Calculated properties

## TiNbO4 in #65
LDA (VWN) results
calculated band gap: 0.0 eV

## PtAuNi2Si2 in P3m1
PET-OMat-S (machine-learned potential) results
remark: without LO-TO splitting
highest zone-center phonon frequency: 373 cm-1

## rhombohedral BaTiO3, -3% uniaxial strain along [0001]
PBE0 results
calculated smallest direct gap: 4.474 eV
lab value: unstrained BaTiO3 (tetragonal, P4mm): smallest direct gap = 3.13 eV (single crystal, 298 K, from k^2 extrapolation, optical absorption edge)

## Sr2GaSbO6 in #127
vdW-DF-cx results
remark: doubtful: it includes the strain energy of another functional's geometry
formation energy: -2.4 eV/atom

## LiSi2 in #164
DFT (PBEsol) results
remark: doubtful
lattice constant c: 4.326 Å

## Mg2VFeO5 in #5
DFT (r2SCAN) results
net magnetic moment: 0.2 μB/atom

## SnCdSeTe in #160
rVV10 results
volume: 29 Å³/atom

## In2PAs in P3m1
GFN1-xTB (tight binding) results
volume: 27 Å³/atom

## BaAl2HfO6 in #123, at 5 GPa
DFT (PBE) results
remark: doubtful
hole mass (harmonic mean over directions): 2.180 m_e

## In6Se5S, freestanding sheet, -2% uniaxial strain along a shortest lattice vector
DFT (PBEsol) results
remark: doubtful
hole mass (harmonic mean over directions): 2.294 m_e

## ordered Mg0.25Zn0.75O in #1, Cm order with 42% unlike pairs
rigid-ion Morse (force field) results
energy relative to the Pm order: 0.291 meV/atom

## SnSi6C7 in #160
DFT (PBEsol) results
formation energy: 0.0 eV/atom

## RhPb2 in #140
MACE-MPA-0 (machine-learned potential) results
volume: 23 Å³/atom
lab value: volume = 21.64 Å³/atom (diffraction)

## HfTe2, freestanding sheet
DFT (LDA) results
lattice constant a: 3.843 Å
mean distance to the nearest neighbour: 2.841 Å
height between the outermost atoms: 3.549 Å

## Mn4GaAlB4 in #12
DFT (PBEsol) results
net magnetic moment: 0.2 μB/atom

## GaAs in #225, on the lattice of InAs
DFT (PBE) results
density of states within about 0.2 eV of the Fermi level: 0.727 states/eV per atom
mean Fermi velocity: 8.185 10⁵ m/s

## Sc5AlN6 in C2/m
DFT (PBE) results
remark: doubtful: the gap is so narrow that the bands may be inverted
mean electron effective mass: 0.25 m_e

## SrMg3 in #194, +1.5% biaxial strain in the (0001) plane
DFT (PBEsol) results
volume: 30 Å³/atom

## ordered SnS0.8Se0.2 in #71
PET-MAD-S 1.6 (machine-learned potential) results
volume: 25 Å³/atom

## Cs2LiBiBr6 in #225, -0.5% uniaxial strain along [111]
PBE+D3 results
volume: 35 Å³/atom

## Mg4SnN4 in #215
DFT (PBE) results
shear modulus (Hill average): 56.65 GPa
Young's modulus (Hill average): 142.8 GPa
elastic constant C11: 206.1 GPa
elastic constant C12: 46.05 GPa
elastic constant C44: 44.83 GPa

## WO3 in P4/nmm, -3% biaxial strain in the (001) plane
DFT (PBEsol) results
volume: 14 Å³/atom
lab value: unstrained WO3 (P4/nmm): volume = 13.83 Å³/atom (diffraction)

## H2MnFeO4 in #26
DFT (PBEsol) results
density of states within about 0.4 eV of the Fermi level: 0.401 states/eV per atom
spin polarisation near the Fermi level: -51.08 %
largest spin moment on one atom: 3.479 μB

## ordered WSe0.5Te1.5 in #156, at 4.5 GPa
PBE+D3(BJ) results
lattice constant a: 3.383 Å
lattice constant c: 13.04 Å
density: 10.66 g/cm³
mean distance to the nearest neighbour: 2.644 Å
shortest distance from W to its first shell of neighbours: 2.537 Å
longest distance from W to its first shell of neighbours: 2.705 Å

## Ru2P in #62, +1% biaxial strain in the (001) plane
DFT (PBE) results
calculated band gap: 0.0 eV

## Ru3Ir2Co in C2/m, +1% biaxial strain in the (100) plane
DFT (PBEsol) results
calculated band gap: 0.0 eV

## Ru2Ni in #129
DFT (r2SCAN) results
density of states within about 0.2 eV of the Fermi level: 1.217 states/eV per atom

## Ti3Ta5C4 in #156, -1% uniaxial strain along [0001]
DFT (PBE) results
energy relative to the unstrained cell: 1.479 meV/atom
uniaxial stress, positive in tension: -3.687 GPa

## LiInPCl in R3m, at 2 GPa
PBE+D3(BJ) results
lowest optical phonon at the zone centre (negative if imaginary): 34.52 cm⁻¹

## thortveitite-type Zn2V2O7, at 6 GPa
DFT (PBE) results
mean electron effective mass: 1.36 m_e

## K2RbBiCl6 in #225, at 3 GPa
hybrid DFT (HSE06) results
calculated smallest direct gap: 4.887 eV

## InGa5As2N8 in #111
DFT (PBEsol) results
density: 5.882 g/cm³
mean distance to the nearest neighbour: 1.996 Å
lattice constant a: 4.650 Å
lattice constant c: 9.469 Å
mean distance from the As site to its 4 nearest neighbours: 2.115 Å